Calculated properties

| Formula | Space group | System | Functional | Result | experimental value |
|---|---|---|---|---|---|
| PtSeTe | P-3m1 | - | PBE | lattice parameter a 3.950 Å | - |
| gamma-CuBr | - | - | PBEsol | lattice parameter a 5.587 Å; mass density 5.463 g/cc; mean distance to the closest neighbouring atom 2.419 Å; average distance from Br to its 4 nearest neighbors 2.419 Å | a = 5.68 Å (cubic), density = 5.132 g/cm³ (γ, 289 K, pycnometry) |
| MgB2TiO6 | R-3 | Ag substituting for Mg, 1 in 4 | PBE | lattice parameter a 4.721 Å; length of lattice vector c 14.92 Å; mean dopant-site bond length (CN = 6) 2.281 Å; relative change in volume per atom 2.637 % | - |
| WVSe2Te2 | P-6m2 | I substituting for Te, 1 in 8 | rVV10 | lattice parameter a 3.479 Å; length of lattice vector c 13.63 Å; mean dopant-site bond length (CN = 3) 2.730 Å; relative change in volume per atom 0.039 % | - |
| TaMo2 | Fmmm, No. 69 | - | r2SCAN | lattice parameter a 3.196 Å; b 4.587 Å; length of lattice vector c 13.42 Å; mass density 12.59 g/cc; mean distance to the closest neighbouring atom 2.720 Å; minimum atomic pair distance r_min 2.691 Å | - |
| CuGaO2 | - | two-dimensional (2D) nanosheet | PBEsol | lattice parameter a 3.061 Å; vertical height h between the lowest and highest atoms 8.786 Å | - |
| GeBiSbSe4 | - | two-dimensional (2D) nanosheet | PBEsol | lattice parameter a 3.989 Å; vertical height h between the lowest and highest atoms 10.35 Å | - |
| MnPtSb | F-43m | - | r2SCAN | lattice parameter a 6.213 Å | a = 6.195 Å (diffraction) |
| ordered Na0.5Li1.5S | Fd-3m, No. 227 | Zn-on-Na substitution, 1 in 4 | r2SCAN | lattice parameter a 11.75 Å | - |
| AlB2-type TiB2 | P6/mmm, No. 191 | Mo-on-Ti substitution, 1 in 8 | r2SCAN | lattice parameter a 3.033 Å; length of lattice vector c 3.216 Å; mean dopant-site bond length (CN = 12) 2.388 Å; relative change in volume per atom -0.012 % | - |
| ordered InP0.5Sb0.5 | P-4m2, No. 115 | - | PBEsol | lattice parameter a 4.375 Å; length of lattice vector c 6.226 Å; mass density 5.327 g/cc; mean distance to the closest neighbouring atom 2.642 Å; average distance from In to its 4 nearest neighbors 2.688 Å | - |
| Si6Ge5Sn | P3m1 | Al substituting for Si (site 3 of 6), 16.7% Al | PBEsol | lattice parameter a 3.960 Å; length of lattice vector c 20.02 Å; mean dopant-site bond length (CN = 4) 2.499 Å; relative change in volume per atom 1.843 % | - |
| ordered Ge0.1Si0.9 | R3m, No. 160 | - | PBEsol | lattice parameter a 3.860 Å; length of lattice vector c 47.17 Å | - |
| Na2BrF | P4/mmm, No. 123 | O-on-Br substitution, 1 in 8 | PBE | lattice parameter a 3.871 Å; length of lattice vector c 5.416 Å; mean dopant-site bond length (CN = 6) 2.484 Å; relative change in volume per atom -4.506 % | - |
| Al2Se2ClBr | Pmm2, No. 25 | S-on-Br substitution, under -1.2% of biaxial strain in the (001) plane (on the ordered crystal's own axes), 1 in 4 | PBE+D3(BJ) | lattice parameter a 3.487 Å; b 5.110 Å; length of lattice vector c 7.491 Å; mean dopant-site bond length (CN = 2) 2.231 Å; relative change in volume per atom -0.095 % | - |
| Ag2CuAl3 | P3m1, No. 156 | - | PBE | lattice parameter a 2.920 Å; length of lattice vector c 13.02 Å | - |
| CsMnSb | P4/nmm | Sn substituting for Sb, 1 in 8 | PBEsol | lattice parameter a 4.543 Å; length of lattice vector c 9.239 Å; mean dopant-site bond length (CN = 4) 2.720 Å; relative change in volume per atom 0.056 % | - |
| MgInAlO4 | Imma, No. 74 | Co-on-Al substitution, 1 in 4 | PBEsol | lattice parameter a 5.910 Å; b 6.122 Å; length of lattice vector c 8.601 Å; mean dopant-site bond length (CN = 6) 1.965 Å; relative change in volume per atom -0.265 % | - |
| ordered Sn0.5Si0.5O2 | C2221, No. 20 | Sb-on-Sn substitution, 1 in 4 | r2SCAN | lattice parameter a 7.523 Å; b 6.834 Å; length of lattice vector c 7.648 Å; mean dopant-site bond length (CN = 4) 1.975 Å; relative change in volume per atom 1.671 % | - |
| Ba2SrSi6 | P-1, No. 2 | - | r2SCAN | lattice parameter a 4.038 Å; b 5.309 Å; length of lattice vector c 10.64 Å | - |
| As2S3 | C2/m, No. 12 | - | PBE+D3(BJ) | lattice parameter a 12.85 Å; b 3.576 Å; length of lattice vector c 8.961 Å | - |
| ordered PbS0.2Se0.8 | C2/m, No. 12 | - | r2SCAN | lattice parameter a 7.518 Å; b 4.339 Å; length of lattice vector c 17.89 Å | - |
| WMo2 | C2/m | Mn substituting for Mo (next to 4 Mo and 4 W), 1 in 24 | PBEsol | lattice parameter a 9.395 Å; b 4.422 Å; length of lattice vector c 5.424 Å; mean dopant-site bond length (CN = 8) 2.700 Å; relative change in volume per atom -0.603 % | - |
| MgCdZn3O5 | R3m, No. 160 | P-on-O substitution (next to 1 Cd and 3 Zn), 20% P | PBE | lattice parameter a 3.376 Å; length of lattice vector c 43.90 Å; mean dopant-site bond length (CN = 4) 2.392 Å; relative change in volume per atom 9.547 % | - |
| rock-salt HfC | Fm-3m | - | PBE | lattice parameter a 4.652 Å; mass density 12.57 g/cc; mean distance to the closest neighbouring atom 2.326 Å; minimum atomic pair distance r_min 2.326 Å | a = 4.648 Å (B1), density = 12.7 g/cm³ (cubic) |
| AgCuAu3Sn3 | Pm, No. 6 | Cd-on-Au substitution (site 3 of 3), 8.33% Cd | PBE | lattice parameter a 5.540 Å; b 4.387 Å; length of lattice vector c 7.284 Å; mean dopant-site bond length (CN = 8) 2.910 Å; relative change in volume per atom 0.620 % | - |
| R8 Ge | R-3 | - | PBEsol | lattice parameter a 9.862 Å; length of lattice vector c 5.863 Å; mass density 5.862 g/cc; mean distance to the closest neighbouring atom 2.484 Å; shortest distance between non-H atoms 2.484 Å | Ge (diamond cubic, Fd-3m): density = 5.323 g/cm³ (293 K) |
| Fe2Co2PtNi7 | Pmm2, No. 25 | - | PBEsol | lattice parameter a 3.535 Å; b 3.538 Å; length of lattice vector c 10.53 Å | - |
| BaZrO3 | I4/mcm, No. 140 | - | PBEsol | lattice parameter a 5.910 Å; length of lattice vector c 8.381 Å | - |
| Sn2GeSi | P3m1 | - | PBE | lattice parameter a 4.283 Å; length of lattice vector c 7.245 Å; mass density 4.879 g/cc; mean distance to the closest neighbouring atom 2.611 Å; shortest distance between non-H atoms 2.567 Å | - |
| ordered GaAs0.2Sb0.8 | Imm2, No. 44 | - | PBE | lattice parameter a 4.338 Å; b 21.65 Å; length of lattice vector c 6.108 Å; mass density 5.271 g/cc; mean distance to the closest neighbouring atom 2.613 Å; minimum atomic pair distance r_min 2.506 Å | - |
| zinc blende GaAs | - | - | PBEsol | lattice parameter a 5.663 Å | a = 5.653 Å (single crystal, n-type, net donors 1e16 cm-3) |